We ran SevenNet-0 (machine-learned potential) on sphalerite (zinc sulfide) (+1.2% isotropic strain within the (001) plane) and found that its volume is 20 Å³ per atom. As measured, unstrained ZnS (F-43m) has a volume of 20.51 Å³/atom (diffraction).
When orthorhombic InGaBN3 (space group Imm2, orthorhombic) is calculated with PET-OMat-S (machine-learned potential), the volume is 11 Å³ per atom.
We ran r2SCAN on tetragonal Si2GeSn (space group P-4m2, tetragonal) (-1% isotropic strain within the (001) plane) and found that its volume is 24 Å³ per atom.
When rock-salt lead sulfide (+3.6% isotropic strain within the (001) plane) is calculated with PBEsol, the volume is 27 Å³ per atom. When unstrained PbS (Fm-3m) is measured, the volume is 26.15 Å³/atom (diffraction).
When antifluorite lithium telluride (space group Fm-3m, cubic) (at p = 3 GPa) is calculated with PBEsol, the volume is 20 Å³ per atom. In the lab, Li2Te (Fm-3m) at ambient pressure shows a volume of 22.93 Å³/atom (diffraction).
When trigonal GaAlP2 (gallium aluminum phosphide) (space group P3m1, trigonal) (at p = 4 GPa) is calculated with GFN1-xTB (tight binding), the volume is 21 Å³ per atom.
We ran PBE+D3 on tetragonal BAl2P2As (space group I-4m2, tetragonal) and found that its volume is 18 Å³ per atom.
When B1 strontium sulfide is calculated with PET-OMat-S (machine-learned potential), the volume is 28 Å³ per atom. Experiment gives it a volume of 27.27 Å³/atom (diffraction).
When w-boron nitride is calculated with rSCAN, the volume is 6 Å³ per atom. In the lab, BN (F-43m) shows a volume of 5.91 Å³/atom (diffraction).
We ran LDA on matlockite-type SrFCl (space group P4/nmm, tetragonal) and found that its volume is 18 Å³ per atom. Experimentally, it has a volume of 19.74 Å³/atom (diffraction).
When LiPtAl2 (space group Fm-3m) is calculated with r2SCAN, the volume is 14 Å³ per atom. Experiment gives it a volume of 13.44 Å³/atom (diffraction).
When rhombohedral Al2PSb (space group R3m, rhombohedral) is calculated with LDA, the volume is 24 Å³ per atom.
We ran PET-OMAD-S (machine-learned potential) on LiCu2Zn (space group Fm-3m) and found that its volume is 12 Å³ per atom.
We ran PET-OMat-S (machine-learned potential) on orthorhombic NbWAl6 intermetallic (space group Cmmm, orthorhombic) and found that its volume is 16 Å³ per atom.
We ran PBE on rhombohedral KO3Nb (space group R3m, rhombohedral) and found that its volume is 13 Å³ per atom. Experimentally, KO3Nb (P4mm) has a volume of 12.98 Å³/atom (diffraction).
We ran PBE on CsCl-type AgCd and found that its volume is 19 Å³ per atom. As measured, it has a volume of 18.46 Å³/atom (diffraction).